Simulation summary

Within GGA-PBE, Li3SbNi2O6 (C2/c) (biaxially strained by -0.75% in the (100) plane) is found to have a cell volume per atom of 9.8 Å3/atom. In the lab, unstrained Li3SbNi2O6 (C2/m) shows a volume of 9.40 Å³/atom (298 K, diffraction).